## Ge3Se2Te (P2/m)
PET-OMAD-S (machine-learned potential) results
remark: without LO-TO splitting
top optical phonon: 184 cm-1

## RbScGaF7 (Amm2, No. 38), +1.2% axial strain in the [001] direction
DFT-HSE06 results
lattice constant a: 3.977 Å
lattice constant b: 6.353 Å
lattice constant c: 10.89 Å
density: 4.022 g/cm³
mean distance to the nearest neighbour: 2.075 Å
shortest distance from Rb to its first shell of neighbours: 2.830 Å

## inverse perovskite strontium lithium hydride
DFT-PBEsol results
energy of formation: -0.57 eV/atom

## Ti2PtAl3 (P6_3/mmc, No. 194)
WC results
remark: doubtful: it includes the strain energy of another functional's geometry
energy of formation: -0.68 eV/atom

## Ni5Mn2Sb (I4/mmm, No. 139)
DFT-PBEsol results
transverse speed of sound in a polycrystal: 3.109 km/s
elastic Debye temperature: 454.2 K

## CdMnSe2 (Cm, No. 8), +1.6% isotropic strain within the (001) plane
DFT-PBEsol results
largest spin moment on one atom: 4.167 μB
energy relative to the unstrained cell: 3.168 meV/atom
mean in-plane stress, positive in tension: 1.264 GPa

## Bi2SSe2 (C2/m, No. 12)
rSCAN results
remark: doubtful: it includes the strain energy of another functional's geometry
energy of formation: -0.39 eV/atom

## MgGaSiN3 (Cc, No. 9)
DFT-HSE06 results
onset of strong absorption (10 per μm): 6.018 eV
reflectance at 589 nm: 12.04 %
refractive index at 589 nm: 2.062
extinction coefficient at 589 nm: 0.000
refractive index at 193 nm: 2.692
extinction coefficient at 193 nm: 0.204

## CoNi3 (I4/mmm)
HISS results
density of states within about 0.2 eV of the Fermi level: 0.368 states/eV per atom
spin polarisation near the Fermi level: -46.15 %
largest spin moment on one atom: 2.250 μB
experiment: CoNi3 (alloy, Fm-3m): ordered moment = 1.9 μB (for Co, neutron diffuse scattering)

## Ge2BiSc3Te8 (Pm, No. 6), +1.5% axial strain in the [010] direction
rev-vdW-DF2 results
energy relative to the unstrained cell: 1.144 meV/atom
uniaxial stress, positive in tension: 0.823 GPa

## USn3 (P4/mmm, No. 123)
DFT-PBEsol results
computed band gap: 0.00 eV
experiment: USn3 (Pm-3m): band gap = 0 eV (a metal, no gap)

## PtGe2SSe2 (P3m1, No. 156)
PET-MAD-S 1.6 (machine-learned potential) results
energy of formation: -0.09 eV/atom

## Y3RhPd2Ga3 (P-62m)
PBEsol+DMFT results
largest lasting moment of a d shell in the paramagnet: 0.043 μB
largest instantaneous moment of a d shell: 1.172 μB
mass enhancement of the quasiparticles: 1.010

## Nb4Mo2Co7 (R3m)
DFT-PBEsol results
net moment: 0.08 μB/atom

## MgLiP (P4/nmm, No. 129)
DFT-r2SCAN results
density: 2.168 g/cm³
mean distance to the nearest neighbour: 2.539 Å
lattice constant a: 3.820 Å
lattice constant c: 6.529 Å
mean distance from the Li site to its 12 nearest neighbours: 2.740 Å

## Cr5PtPdNi3 (Amm2, No. 38)
PET-OMat-S (machine-learned potential) results
energy of formation: 0.03 eV/atom